Computed values

ε-HfH2 [I4/mmm], -0.8% biaxial strain in the (001) plane by r2SCAN => density of states within about 0.2 eV of the Fermi energy 0.181 states/eV per atom, Fermi velocity averaged over the Fermi surface 4.773 10⁵ m/s, polarization-averaged intraband plasma energy 4.026 eV, bare in-plane plasma frequency ω<sub>p</sub>,ab 4.004 eV, unscreened plasma frequency along c 4.071 eV, bulk resistivity × MFP, directional mean 18.66 10⁻¹⁶ Ω m²
zincblende cadmium sulfide [F-43m] by PBEsol => Poisson's ratio (Voigt–Reuss–Hill average) 0.370, longitudinal acoustic velocity (polycrystalline average) 4.185 km s⁻¹, polycrystalline shear wave velocity 1.903 km s⁻¹, Debye temperature from elastic constants 219.0 K [observed: CdS (P63mc): Poisson's ratio 0.364 (isotropic average of measured elastic constants), Debye temperature 215 K (from elastic constants, low-temperature limit, T = 0); CdS (wurtzite, P63mc): longitudinal speed of sound 4.24 km/s, transverse speed of sound 1.84 km/s]
NiCu2Pt [F-43m] by PBEsol => frequency of the lowest Γ-point optical mode (negative values denote imaginary frequencies) 145.5 cm^-1
rocksalt magnesium selenide, +3% uniaxial strain along [110] by PBE => V/N 21.8 Å³/atom
Ta<sub>2</sub>HfC<sub>3</sub> [I4/mmm] by PBEsol => resistivity–mean free path product in the basal plane 9.373 10⁻¹⁶ Ω m², c-axis resistivity–mean free path product 8.697 10⁻¹⁶ Ω m², Poisson's ratio (Voigt–Reuss–Hill average) 0.211, longitudinal acoustic velocity (polycrystalline average) 6.579 km s⁻¹, polycrystalline shear wave velocity 3.982 km s⁻¹, Debye temperature from elastic constants 583.8 K
CuCl (copper(I) chloride) [F-43m], on the lattice of CuBr by GLLB-SC => calculated direct band gap 2.350 eV [observed: unstrained CuCl (zincblende, F-43m): band gap 3.4 eV]
ZnCdO2 [P4/mmm] by PBEsol => Debye temperature from elastic constants 398.2 K
TaZrN<sub>2</sub> [P-6m2] by LDA (VWN) => density of states within about 0.2 eV of the Fermi energy 0.361 states/eV per atom, Fermi velocity averaged over the Fermi surface 4.603 10⁵ m/s
Y2SeS [P4/mmm] by PBEsol => compression modulus 95 GPa
rutile ruthenium dioxide by GFN1-xTB (tight binding) => V/N 10.6 Å³/atom [observed: volume 10.45 Å³/atom (diffraction)]
hexagonal close-packed lutetium, +1% uniaxial strain along [0001] by PET-OMAD-S (machine-learned potential) (remark: without LO-TO splitting) => highest phonon wavenumber at q = 0 (without LO–TO splitting) 108 cm^-1
AgMo [P4/nmm] by PET-OMAD-S (machine-learned potential) => E<sub>f</sub> 0.39 eV atom⁻¹